titanium orthosilicate (TiSiO4) in Ima2 was studied in PBEsol (remark: doubtful), where its reciprocal of the direction-averaged inverse hole effective mass equals 2.056 m_e. Within PBEsol, bismuth(III) fluoride (BiF3) in Pm-3m is found to have a reciprocal of the direction-averaged inverse hole effective mass of 0.265 m_e, a Voigt–Reuss–Hill shear modulus of 23.80 GPa, a Young's modulus (Voigt–Reuss–Hill average) of 64.08 GPa, a C11 of 181.7 GPa and a C12 of 13.34 GPa. Within BLYP, wurtzite SiGe (-1.2% uniaxial strain along [11-20]) is found to have a lowest zone-centre optic mode frequency (negative when imaginary) of 77.47 cm⁻¹. When SnO2 (P42/mnm) is measured, the volume is 11.91 Å³/atom (diffraction). tin(IV) oxide (SnO2) in Fd-3m was studied in optB88-vdW, where its volume per atom equals 29 Å^3/atom. Within HSE06@PBE, double perovskite Ba2ZnMoO6 (at 8 GPa) is found to have a calculated VBM–CBM gap of 4.1 eV. Within MACE-MPA-0+D3(BJ) (machine-learned potential), Al4P3As in Amm2 (remark: without LO-TO splitting) is found to have a maximum zone-center phonon frequency (no LO-TO splitting) of 422 cm⁻¹. Within rVV10, Ge2V2Te5 in P-3m1 is found to have an a-axis lattice constant of 4.124 Å, a lattice parameter c of 16.61 Å, a calculated density of 6.008 g/cm^3 and an average nearest-neighbour interatomic distance of 2.867 Å. In experiments on Ga3AlN4 (alloy, P63mc), the band gap is 3.95 eV (film, 106 nm, 300 K, spectroscopic ellipsometry). Within PBE0@PBE, Ga3AlN4 in Cm is found to have a calculated lowest direct bandgap of 3.954 eV. Within PET-MAD-S 1.6 (machine-learned potential), Rb2PtSi2 in P-3m1 is found to have a volume per atom of 41 Å^3/atom. Cd5S2SeTe2 in R3m was studied in PBEsol, where its a-axis lattice constant equals 4.344 Å, its lattice parameter c equals 53.34 Å, its calculated density equals 5.488 g/cm^3 and its average nearest-neighbour interatomic distance equals 2.624 Å. BaPbTi2O6 in I4mm (+2% biaxial strain in the (110) plane, other dimensions held) was studied in PBE (remark: without LO-TO splitting), where its maximum zone-center phonon frequency (no LO-TO splitting) equals 788 cm⁻¹. Measurements on unstrained K2Sn2O3 (R-3m) find a volume of 21.28 Å³/atom (diffraction). K2Sn2O3 in I213 (-0.8% biaxial strain in the (111) plane) was studied in WC, where its volume per atom equals 20 Å^3/atom. Within PBEsol, CoNi3Ge2Si2 in Pm (-3% uniaxial strain along [010]) is found to have a volume per atom of 12 Å^3/atom. GeSc2Se2Te2 in Imm2 was studied in PBEsol, where its a-axis lattice constant equals 5.595 Å, its unit-cell parameter b equals 5.690 Å, its lattice parameter c equals 11.12 Å, its calculated density equals 5.399 g/cm^3, its average nearest-neighbour interatomic distance equals 2.694 Å and its d_min(Sc–first shell) equals 2.606 Å. La2YLuO6 in Pm was studied in r²SCAN (remark: doubtful: it includes the strain energy of another functional's geometry), where its E_form equals -3.8 eV atom⁻¹. Al2PAs in R3m (+1% biaxial strain in the (0001) plane) was studied in LDA, where its volume per atom equals 21 Å^3/atom. Sr2HfPbO6 in P4/mmm was studied in SevenNet-l3i5 (machine-learned potential), where its Voigt–Reuss–Hill shear modulus equals 72.91 GPa, its Young's modulus (Voigt–Reuss–Hill average) equals 184.7 GPa, its C11 equals 268.8 GPa, its C12 equals 68.19 GPa, its C13 equals 63.92 GPa and its C33 equals 257.9 GPa. Within GFN1-xTB (tight binding), a freestanding sheet of WMoS4 (+1.5% biaxial strain in its plane) is found to have a strain energy per atom of 5.084 meV atom⁻¹ and a mean in-plane 2D stress (positive = tensile) of 1.740 N/m. SnSiO4 in Cmmm (+3% shear strain between [010] and [100]) was studied in PBE, where its calculated VBM–CBM gap equals 2.2 eV. Within PBE, a freestanding sheet of GeBiSbTe4 (+4% uniaxial strain in its plane, at right angles to a shortest lattice vector) is found to have a CBM depth below vacuum of 4.5 eV. Within r²SCAN+D3(BJ)-ATM, KLaHf2O6 in P4/mmm (at 6 GPa) is found to have a lowest zone-centre optic mode frequency (negative when imaginary) of 14.21 cm⁻¹. Within PBEsol, SrMn2As2 in P-3m1 (+2% biaxial strain in the (0001) plane, other dimensions held) (remark: not the ground state) is found to have a net magnetization of 1.1 μB per atom. Within SCAN, Ta2Nb2CN3 in P3m1 (remark: doubtful: it includes the strain energy of another functional's geometry) is found to have an E_form of -1.1 eV atom⁻¹. zirconium(IV) oxide (ZrO2) in Pbcn was studied in PBE, where its me* equals 1.43 m_e. Within PBE+U, Ba2NiAl3O8 in P21 is found to have a maximum atom-resolved spin moment of 2.110 μB. Within GFN1-xTB (tight binding), HfWZr2S8 in C2/m (remark: without LO-TO splitting) is found to have a maximum zone-center phonon frequency (no LO-TO splitting) of 318 cm⁻¹. LaAl2BO6 in R32 was studied in PBEsol, where its volume per atom equals 10 Å^3/atom. Within PET-OMat-S (machine-learned potential), lithium hexafluoromanganate(IV) (Li2MnF6) in Cmmm is found to have an energy per atom referenced to the P42/mnm atomic arrangement of 97.04 meV atom⁻¹. L12 TiPt3 (-1.2% biaxial strain in the (001) plane) was studied in MEAM (force field), where its strain energy per atom equals 3.911 meV atom⁻¹ and its average in-plane stress (σxx + σyy)/2 (tensile > 0) equals -3.504 GPa. calcium metaniobate (CaNb2O6) in P42/mnm (-3.6% biaxial strain in the (001) plane) was studied in rSCAN, where its reciprocal of the direction-averaged inverse hole effective mass equals 2.216 m_e. Within PET-OMat-S (machine-learned potential), TiNbRu4IrAl3 in Amm2 is found to have an E_form of -0.7 eV atom⁻¹. Cs3MgBr5 in I4/mcm was studied in SevenNet-0 (machine-learned potential), where its volume per atom equals 43 Å^3/atom.